Computed values

SbOCl (antimony chloride oxide) [P2_1/m, No. 11] was studied in HSE06+D3, where its average volume per atom equals 21.3 Å³/atom. Measurements on SbOCl (P21/c) find a volume of 22.66 Å³/atom (diffraction).

Within DFT (r2SCAN), PbY2O2 [I4/mmm, No. 139] is found to have a smallest principal plasma frequency ħω_p of 0.52 eV, a solar absorptivity of a planar surface of 44 %, a light transmittance τv of a layer of thickness 200 nm under daylight illumination of 42 % and a middle principal plasma frequency normalised by the highest of 1.